{"formula": "PtCoO2", "sg": "R-3m", "case": "(11-20) surface, 8.4 Å film", "xc": "r2SCAN meta-GGA", "net magnetization [μB/atom]": 0.15}
{"formula": "Fe2Co", "case": "film, in (010) orientation,, parent-cubic {110} orientation, thickness of about 8 Å, with replacement of the outermost iron by manganese", "xc": "GGA-PBEsol", "net magnetization [μB/atom]": 2.30}
{"formula": "Fe2Ni", "sg": "No. 164", "xc": "PW91", "net magnetization [μB/atom]": 1.81}
{"formula": "Li2CuO2", "sg": "No. 71", "case": "(010) face, film thickness 3.6 Å", "xc": "DFT-LDA", "net magnetization [μB/atom]": 0.20}
{"formula": "ordered Zn0.5Cd0.5CuF4", "sg": "No. 97", "xc": "GGA-PBE", "net magnetization [μB/atom]": 0.17}
{"formula": "TiRuV2O6", "sg": "R3", "xc": "DFT-LDA", "net magnetization [μB/atom]": 0.40}
{"formula": "MnSe", "sg": "No. 225", "case": "(001) face, film thickness 10.2 Å", "xc": "GGA-PBE", "net magnetization [μB/atom]": 2.06}
{"formula": "La2Co2O3Se2", "sg": "No. 139", "case": "(100) face, film thickness 4.0 Å", "xc": "r2SCAN meta-GGA", "remark": "not the ground state", "net magnetization [μB/atom]": 0.51}
{"formula": "TiVO4", "sg": "No. 7", "case": "(010) face, film thickness 13.7 Å", "xc": "GGA-PBE", "net magnetization [μB/atom]": 0.17}
{"formula": "Mn2P2As3Cl3", "sg": "No. 157", "xc": "HSE06 hybrid DFT", "net magnetization [μB/atom]": 0.87}
{"formula": "TiS", "case": "film, in (11-20) orientation,, ca. 11 Å thick, outermost sulfur exchanged for tellurium", "xc": "AM05", "net magnetization [μB/atom]": 0.12}
{"formula": "L10 FeNi", "sg": "No. 123", "case": "(110) face, film thickness 5.2 Å", "xc": "r2SCAN meta-GGA", "net magnetization [μB/atom]": 1.85}
{"formula": "CrSe", "sg": "P63/mmc", "xc": "GGA-PBEsol", "remark": "not the ground state", "net magnetization [μB/atom]": 1.63}
{"formula": "CoPt2Ni3", "case": "film, in (100) orientation,, about 13 Å thick, orientation given in the ordered crystal's axes, with ruthenium in place of the outermost platinum", "xc": "PBE+rVV10L", "net magnetization [μB/atom]": 0.84}
{"formula": "Ir2Ni", "case": "(0001) film, about 13 Å thick ({111} on the underlying cubic axes), with Rh for the outermost Ir", "xc": "LDA (VWN)", "net magnetization [μB/atom]": 0.30}
{"formula": "FeCoPt", "sg": "No. 44", "case": "(100) face, film thickness 3.9 Å", "xc": "GGA-PBEsol", "net magnetization [μB/atom]": 1.77}
{"formula": "FeCoNiPt", "sg": "No. 44", "xc": "GGA-PBEsol", "net magnetization [μB/atom]": 1.33, "measured": "FeCoNiPt (alloy, Fm-3m): saturation moment per atom = 1.452 μB (50 K, isothermal magnetization)"}
{"formula": "GdNi5", "sg": "P6/mmm", "xc": "GGA-PBEsol", "net magnetization [μB/atom]": 1.38, "measured": "saturation moment per atom = 1.033 μB"}
{"formula": "hcp Co", "sg": "No. 194", "case": "(0001) face, film thickness 7.9 Å", "xc": "DFT-LDA", "net magnetization [μB/atom]": 1.61}
{"formula": "CdMnSSe", "sg": "No. 160", "case": "(11-20) face, film thickness 5.7 Å", "xc": "DFT-LDA", "remark": "not the ground state", "net magnetization [μB/atom]": 1.03}
{"formula": "hcp Ni", "sg": "P63/mmc", "case": "(0001) surface, 4.0 Å film", "xc": "DFT-LDA", "net magnetization [μB/atom]": 0.63}
{"formula": "MnFeTe2", "sg": "No. 164", "case": "(10-10) face, film thickness 10.6 Å", "xc": "AM05", "net magnetization [μB/atom]": 1.27}
{"formula": "TiAg3", "sg": "No. 221", "case": "(111) face, film thickness 4.7 Å", "xc": "GGA-PBEsol", "net magnetization [μB/atom]": 0.35}
{"formula": "CoNiCu", "sg": "No. 44", "xc": "GGA-PBEsol", "net magnetization [μB/atom]": 0.76}
{"formula": "Fe6Co5Ni", "sg": "Cmmm", "case": "(010) surface, 11.9 Å film", "xc": "r2SCAN meta-GGA", "net magnetization [μB/atom]": 2.29}
{"formula": "Co2NiCu", "sg": "No. 12", "xc": "GGA-PBE", "net magnetization [μB/atom]": 0.94}
{"formula": "MnFeB8", "sg": "No. 10", "case": "(110) face, film thickness 7.5 Å", "xc": "r2SCAN meta-GGA", "net magnetization [μB/atom]": 0.12}
{"formula": "Mn2ZnAl", "sg": "No. 123", "case": "(110) face, film thickness 7.7 Å", "xc": "GGA-PBE", "net magnetization [μB/atom]": 1.39}
{"formula": "MnTiP2", "sg": "No. 164", "xc": "GGA-PBE", "net magnetization [μB/atom]": 0.62}
{"formula": "Co3Ge2", "sg": "No. 187", "xc": "r2SCAN+rVV10", "net magnetization [μB/atom]": 0.61}
{"formula": "MgCuZnO3", "sg": "No. 156", "xc": "r2SCAN meta-GGA", "net magnetization [μB/atom]": 0.17}
{"formula": "IrCo", "sg": "No. 166", "xc": "GGA-PBE", "net magnetization [μB/atom]": 0.74}